Simulation summary

| compound | space group | system | theory | remark | VBM depth below vacuum [eV] | expt. |
|---|---|---|---|---|---|---|
| OsSeS | Pmn2<sub>1</sub> | (110) face | r2SCAN meta-GGA | - | 4.73 | - |
| AlAs | P42/mnm | (100) surface | r2SCAN meta-GGA | - | 5.75 | AlAs (F-43m): ionisation energy 6 eV |
| AgCuZnSiS<sub>4</sub> | Pc | (010) face | r2SCAN meta-GGA | - | 5.63 | - |
| RbTaF<sub>6</sub> | R-3 | (11-20) face | r2SCAN meta-GGA | - | 10.12 | - |
| LiAlZr6I12 | R-3, #148 | (11-20)-oriented surface | r²SCAN+rVV10 | - | 3.63 | - |
| MgSb<sub>2</sub>S<sub>4</sub> | Pnma | (001) face | r2SCAN meta-GGA | - | 6.18 | - |
| Ca<sub>2</sub>ZnAlO<sub>3</sub>(PO<sub>4</sub>) | P2<sub>1</sub> | (101) face | r2SCAN meta-GGA | - | 5.23 | - |
| Ga<sub>2</sub>SiSe | Pna2<sub>1</sub> | (110) face | r2SCAN meta-GGA | - | 4.78 | - |
| Ba<sub>2</sub>GaNbO<sub>6</sub> | P-3m1 | (11-20) face | r2SCAN meta-GGA | - | 6.21 | - |
| Ca3TeSe2 | Immm | (001) surface | r²SCAN+rVV10 | - | 4.68 | - |
| BaAl<sub>2</sub>Te<sub>4</sub> | P2/m | (012) face | r²SCAN+rVV10 | - | 5.19 | - |
| TiO<sub>2</sub> | Cmcm | (001) face | r2SCAN meta-GGA | - | 7.22 | TiO2 (P42/mnm): ionisation energy 7.57 eV (single crystal, (001) face, UPS work function plus XPS valence-band edge) |
| HoCuZn<sub>2</sub>O<sub>4</sub> | P-3m1 | (10-10) face | r2SCAN meta-GGA | 4f levels left out | 4.59 | - |
| Lu<sub>2</sub>CdSe<sub>4</sub> | Imma | (110) face | r²SCAN+rVV10 | - | 5.79 | - |
| Cs<sub>6</sub>Cu<sub>3</sub>MnTa<sub>2</sub>Se<sub>4</sub>S<sub>8</sub> | Fddd | (001) face | r2SCAN meta-GGA | - | 4.15 | - |
| Mg2HgSn3I12 | P-1 | (001) surface | r2SCAN meta-GGA | - | 5.90 | - |
| Al<sub>2</sub>SF<sub>4</sub> | P4<sub>2</sub>/n | (101) face | r2SCAN meta-GGA | - | 7.79 | - |
| MgBe19S20 | Cc | (010) surface | r2SCAN meta-GGA | - | 4.87 | - |
| moissanite-6H (SiC) | - | (11-20) face | r2SCAN meta-GGA | - | 5.59 | SiC (phase not stated): ionisation energy 6.46 eV (p-type; sum of electron affinity and band gap) |
| CsNO3 | R-3c | (10-14) surface | r²SCAN+rVV10 | - | 5.53 | - |
| InAlSiO<sub>5</sub> | Pnma | (010) face | r2SCAN meta-GGA | - | 8.21 | - |
| GaSeI | Pca2<sub>1</sub> | (010) face | r²SCAN+rVV10 | - | 6.35 | - |
| cubic pyrochlore Y<sub>2</sub>Ge<sub>2</sub>O<sub>7</sub> | - | (211) face | DFT (PBEsol) | - | 5.34 | - |
| Ra<sub>2</sub>Ta<sub>2</sub>O<sub>7</sub> | Cmcm | (010) face | r²SCAN+rVV10 | - | 7.17 | - |
| BaPb2S3 | Immm | (130) surface | r²SCAN+rVV10 | - | 4.38 | - |
| LaAl<sub>3</sub>C<sub>3</sub> | Pnma | (011) face | r2SCAN meta-GGA | - | 3.67 | - |
| CuCrO<sub>4</sub> | P-1 | (001) face | r²SCAN+U+rVV10 | - | 8.19 | - |
| Y<sub>2</sub>(CN<sub>2</sub>)<sub>3</sub> | C2/m | (110) face | r2SCAN meta-GGA | - | 6.45 | - |
| Cu<sub>3</sub>AlTe<sub>3</sub> | Pnma | (100) face | r2SCAN meta-GGA | - | 4.20 | - |
| Y3BiO3 | C2/m | (31-2) surface | r2SCAN meta-GGA | - | 4.05 | - |
| 2H-VS<sub>2</sub> | P6<sub>3</sub>/mmc | (0001) face | r²SCAN+rVV10 | - | 6.21 | - |
| Sr3Al2F12 | Ia-3d | (100) surface | r2SCAN meta-GGA | - | 8.10 | - |